Simulation summary

Compound  Symmetry  Case  Theory  Atomic volume [A^3/atom]  experiment
B1 lead telluride  -  -  DFT-r2SCAN  35  volume 33.36 Å³/atom (120 K, diffraction)
ZrTi3Si4  Pmmm, #47  -1% uniaxial strain along [100]  SevenNet-l3i5 (machine-learned potential)  16  -
SiGe  R-3m  -1% biaxial strain in the (0001) plane  Tersoff (force field)  21  -
NiAgCuAl  F-43m, #216  -  PW91  14  -
FeNi2  Cmmm, #65  -  DFT-PBE  11  -
InGaO3  Cm, #8  +3% biaxial strain in the (100) plane  DFT-PBE  13  unstrained InGaO3 (P63/mmc): volume 11.42 Å³/atom (diffraction)
Ti8Si7Ge  P2/m, #10  +2.4% uniaxial strain along [100]  DFT-PBE  15  -
wurtzite AlAs  P63mc  -  LAK  24  AlAs (F-43m): volume 22.67 Å³/atom (diffraction)
ZrPtSi2  Pmn21, #31  -  DFT-PBEsol  15  -
PbSn2C3  P3m1  -1% uniaxial strain along [0001]  SevenNet-0 (machine-learned potential)  17  -
NbSiC2  P63mc, #186  -  DFT-PBE  12  -
MgZn3O4  Cc, #9  -  DFT-r2SCAN  12  -
HfMoN2  P4/mmm, #123  -  MACE-MPA-0 (machine-learned potential)  11  -
TiZrO4  Cmmm, #65  -  DFT-r2SCAN  12  -
NiAgIn4  I422, #97  +0.5% biaxial strain in the (001) plane  DFT-PBE  21  -
CdHgTe2  Pmn21, #31  -  MACE-MPA-0+D3(BJ) (machine-learned potential)  35  -